Simulation summary

At the r2SCAN+rVV10 level, Lu₃Co₂Ga₃ (space group Cmcm, #63) shows an average volume per atom of 18 Å^3/atom. According to OFR2, Ni₃Ga (space group Pm3̄m, #221) has an average volume per atom of 11 Å^3/atom. At the r²SCAN level, Sr₅Ag₂ (space group C2/c, #15) shows an average volume per atom of 41 Å^3/atom. At the r²SCAN level, ZrNi₂B₂ (space group I4/mmm, #139) shows an average volume per atom of 10 Å^3/atom. At the r²SCAN level, Ba₁₆Ag₈Sc₇AlO₃₂ (space group I4/mmm, #139) shows an average volume per atom of 18 Å^3/atom. According to r2SCAN+rVV10, CaLaGa (space group P6₃/mmc, #194) has an average volume per atom of 28 Å^3/atom. According to HSE06+D3, Cu₂MgGeTe₃S (space group Cm, #8) has an average volume per atom of 25 Å^3/atom. According to r²SCAN, CuHg₂BSe₄ (space group I4̄, #82) has an average volume per atom of 22 Å^3/atom. According to r2SCAN+rVV10, WCd₇Zn₈Sn₁₆Sb₃₂ (space group P4̄, #81) has an average volume per atom of 33 Å^3/atom. According to r²SCAN, CdRuTe4 (space group P2/m) has an average volume per atom of 28 Å^3/atom. According to r²SCAN, HoBi7Zn16V8O48 (space group P1) has an average volume per atom of 13 Å^3/atom. According to r²SCAN, Ho₂InSe (space group P4/nmm, #129) has an average volume per atom of 26 Å^3/atom. At the r2SCAN+U level, LaCrO3 (space group Pnma) shows an average volume per atom of 12 Å^3/atom. In experiments on it, the volume is 11.71 Å³/atom (diffraction). At the r2SCAN+rVV10 level, HfFeP (space group Pnma) shows an average volume per atom of 14 Å^3/atom. According to HSE06+D3, chalcopyrite magnesium germanium diphosphide has an average volume per atom of 21 Å^3/atom. At the r²SCAN level, stannite-type Cu₂HgSnS₄ shows an average volume per atom of 21 Å^3/atom. According to r²SCAN, Zr2AgCd (space group P4/mmm) has an average volume per atom of 21 Å^3/atom. According to HSE06+D3, Cu2HgIn2S5 (space group Cm) has an average volume per atom of 21 Å^3/atom. According to r²SCAN, Ti₃GaC₂ MAX phase has an average volume per atom of 12 Å^3/atom. According to r2SCAN+rVV10, FeCo₄Al (space group C2/m, #12) has an average volume per atom of 11 Å^3/atom. According to r2SCAN+rVV10, MnSb₂Se₄ (space group R3̄m, #166) has an average volume per atom of 25 Å^3/atom. According to r²SCAN, MnFe₆Ge (space group Fm3̄m, #225) has an average volume per atom of 12 Å^3/atom. According to r2SCANh, SiTe8Se7O32 (space group P1) has an average volume per atom of 16 Å^3/atom. At the optB86b-vdW level, Bi₄CdTe₇ (space group P3̄m1, #164) shows an average volume per atom of 34 Å^3/atom. According to r²SCAN, PrMnSi₂ (space group Cmcm, #63) has an average volume per atom of 19 Å^3/atom. At the r²SCAN level, Cu₂MgSnTe₄ (space group I4̄2m, #121) shows an average volume per atom of 30 Å^3/atom. According to r2SCAN+rVV10, Y₃U₂O₁₀ (space group C2/m, #12) has an average volume per atom of 12 Å^3/atom. At the r²SCAN level, Sc₃BO₆ (space group Pnma, #62) shows an average volume per atom of 11 Å^3/atom. At the r²SCAN level, cubic dizirconium carbide shows an average volume per atom of 17 Å^3/atom. According to optB88-vdW, 1T-PtSe2 (space group P-3m1) has an average volume per atom of 21 Å^3/atom. When it is measured, the volume is 20.18 Å³/atom (diffraction). At the r2SCANh level, monoclinic yttrium orthoniobate shows an average volume per atom of 12 Å^3/atom. Experiment gives YNbO4 (C2/c) a volume of 12.22 Å³/atom (diffraction). According to r²SCAN, Be₇NiAl₈Si₈N₂₄ (space group P1, #1) has an average volume per atom of 9 Å^3/atom.